Calculated properties

Calculations on rosiaite-type PbSb₂O₆ (biaxially strained by +1% in the (0001) plane) with PBEsol yield a hole effective mass (harmonic mean over directions) of 0.686 mₑ, an E(ε) − E(0) of 2.307 meV per atom and an average in-plane stress (σxx + σyy)/2 (tensile > 0) of 2.654 GPa. Calculations on zincite (ZnO) (biaxially strained by +1.5% in the (0001) plane) with PBEsol yield a hole effective mass (harmonic mean over directions) of 0.402 mₑ, an E(ε) − E(0) of 2.838 meV per atom and an average in-plane stress (σxx + σyy)/2 (tensile > 0) of 3.135 GPa. Measurements on unstrained ZnO (wurtzite, P63mc) find a hole mass of 0.59 m_e (single value). Calculations on GaAl3N4 (I-42m) (-4.5% biaxial strain in the (100) plane) with GLLB-SC (remark: doubtful) yield a hole effective mass (harmonic mean over directions) of 0.573 mₑ. Calculations on Ga2AlPSb2 (I-4m2) with rSCAN yield a hole effective mass (harmonic mean over directions) of 0.154 mₑ. Calculations on ZrSiC2 (R3m) with PBEsol yield a hole effective mass (harmonic mean over directions) of 0.783 mₑ. Calculations on zinc-blende ZnSe (F-43m) (+0.75% biaxial strain in the (001) plane) with PBEsol yield a hole effective mass (harmonic mean over directions) of 0.212 mₑ, a G_Hill of 28.68 GPa, an E_Hill of 74.89 GPa, an E(ε) − E(0) of 0.390 meV per atom and an isotropic Poisson ratio (VRH) of 0.305. In the lab, unstrained ZnSe (F-43m) shows a hole mass of 0.6 m_e (density-of-states), a shear modulus of 29.1 GPa and a Young's modulus of 71 GPa (Kodak Irtran 4). In the lab, unstrained ZnSe (zinc blende, F-43m) shows a Poisson's ratio of 0.28. With PBEsol, we obtain for B1 LiF (biaxially strained by +0.5% in the (111) plane) (remark: doubtful) a hole effective mass (harmonic mean over directions) of 2.300 mₑ. Calculations on zinc-blende InP with LDA yield a hole effective mass (harmonic mean over directions) of 0.114 mₑ, a G_Hill of 33.91 GPa, an E_Hill of 87.77 GPa, an elastic stiffness coefficient c11 of 100.1 GPa and an elastic stiffness coefficient c12 of 56.50 GPa. When it is measured, the hole mass is 0.6 m_e (298 K, density-of-states), the shear modulus is 34.3 GPa (isotropic average of measured elastic constants), the Young's modulus is 89 GPa, the C11 is 101.1 GPa and the C12 is 56.1 GPa. With MS2, we obtain for LiMgAs (F-43m) (at 10 GPa) a hole effective mass (harmonic mean over directions) of 0.352 mₑ. Calculations on rock-salt BaTe (Fm-3m) (+2% biaxial strain in the (110) plane, other dimensions held) with mBJ yield a hole effective mass (harmonic mean over directions) of 0.499 mₑ. With PBEsol+D3(BJ), we obtain for AlB₂N₃ (I4̄m2) (biaxially strained by -0.5% in the (100) plane) (remark: doubtful) a hole effective mass (harmonic mean over directions) of 0.812 mₑ. With PBEsol, we obtain for CdAl₂S₄ (Fd3̄m) (in the ZnAl₂S₄ lattice) a hole effective mass (harmonic mean over directions) of 0.589 mₑ. With BLYP, we obtain for CaZn₂P₂ (P3̄m1) (-3% [0001] uniaxial strain) a hole effective mass (harmonic mean over directions) of 0.262 mₑ, an E(ε) − E(0) of 6.447 meV per atom and an axial stress under uniaxial loading (tensile positive) of -3.283 GPa. Calculations on Ca₂PI (R3̄m) (biaxially strained by -0.8% in the (112̄0) plane) with mBJ yield a hole effective mass (harmonic mean over directions) of 0.935 mₑ. With PBE+D3(BJ)+SOC, we obtain for cubic perovskite CsCaBr₃ a hole effective mass (harmonic mean over directions) of 1.320 mₑ. Calculations on rhombohedral NaN₃ with r²SCAN+rVV10 yield a hole effective mass (harmonic mean over directions) of 2.054 mₑ. With PBE+D3(BJ), we obtain for Al₂PAs (P4̄m2) (biaxially strained by -1% in the (001) plane) a hole effective mass (harmonic mean over directions) of 0.293 mₑ, an E(ε) − E(0) of 1.640 meV per atom and an average in-plane stress (σxx + σyy)/2 (tensile > 0) of -1.224 GPa. Calculations on α-GeTe ((0001) in-plane biaxial strain of +2%, no out-of-plane cell relaxation) with PBEsol (remark: doubtful) yield a hole effective mass (harmonic mean over directions) of 0.173 mₑ. Experiment gives GeTe (R3m) a hole mass of 0.3 m_e (2e+20 carriers per cm³, density-of-states). With PBEsol, we obtain for Zn₃S₂Se (I4̄m2) a hole effective mass (harmonic mean over directions) of 0.320 mₑ. Calculations on rock-salt MgO with LDA yield a hole effective mass (harmonic mean over directions) of 0.857 mₑ, a G_Hill of 136.2 GPa, an E_Hill of 323.3 GPa, an elastic stiffness coefficient c11 of 325.9 GPa and an elastic stiffness coefficient c12 of 95.66 GPa. When it is measured, the shear modulus is 128 GPa (recommended reference value G0, fully dense), the Young's modulus is 310 GPa (at room temperature, on a single crystal), the C11 is 286 GPa (periclase, single crystal, 298 K) and the C12 is 95.36 GPa. With optB86b-vdW, we obtain for lithium niobite (LiNbO₂) (under 4 GPa) a hole effective mass (harmonic mean over directions) of 0.630 mₑ. With PBEsol, we obtain for cubic BAs a hole effective mass (harmonic mean over directions) of 0.230 mₑ. Calculations on Li3Sb (Fm-3m) (+5.4% shear strain between [001] and [110]) with r²SCAN yield a hole effective mass (harmonic mean over directions) of 0.306 mₑ, an E(ε) − E(0) of 8.836 meV per atom and a tangential stress of 2.783 GPa. Calculations on zinc-blende CdSe (biaxially strained by +0.8% in the (111) plane) with PBEsol+D3(BJ) yield a hole effective mass (harmonic mean over directions) of 0.136 mₑ. In the lab, unstrained CdSe (P63mc) shows a hole mass of 0.6 m_e. Calculations on Al₂PSb (P3m1) (biaxially strained by -1.5% in the (0001) plane) with PBEsol yield a hole effective mass (harmonic mean over directions) of 0.263 mₑ, an E(ε) − E(0) of 5.139 meV per atom and an average in-plane stress (σxx + σyy)/2 (tensile > 0) of -2.243 GPa. With revPBE, we obtain for CaBe₂P₂ (P3̄m1) a hole effective mass (harmonic mean over directions) of 0.272 mₑ. With WC, we obtain for ceria (CeO2) (Fm-3m) (+0.75% biaxial strain in the (001) plane) (remark: doubtful) a hole effective mass (harmonic mean over directions) of 1.473 mₑ. Calculations on zinc-blende BeTe with PBE yield a hole effective mass (harmonic mean over directions) of 0.284 mₑ. With PBEsol, we obtain for CuAgAl₂S₄ (I4̄) a hole effective mass (harmonic mean over directions) of 0.753 mₑ, a G_Hill of 27.72 GPa, an E_Hill of 74.80 GPa, a maximum phonon frequency at Γ (simulation cell) of 446.8 cm⁻¹, an alloy formation enthalpy from the I4̄2d parent compounds CuAlS₂ and AgAlS₂ of 10.36 meV per atom and an isotropic Poisson ratio (VRH) of 0.349. Calculations on chalcopyrite-type LiPN₂ (+2% [100] uniaxial strain, lateral dimensions fixed) with PBEsol (remark: doubtful) yield a hole effective mass (harmonic mean over directions) of 1.220 mₑ. With PBEsol, we obtain for BaCu2Se2 (I4/mmm) (-1.5% biaxial strain in the (001) plane, other dimensions held) (remark: doubtful: the gap is so narrow that the bands may be inverted) a hole effective mass (harmonic mean over directions) of 0.176 mₑ. With LDA, we obtain for fluorite-type SrCl2 (Fm-3m) a hole effective mass (harmonic mean over directions) of 0.997 mₑ.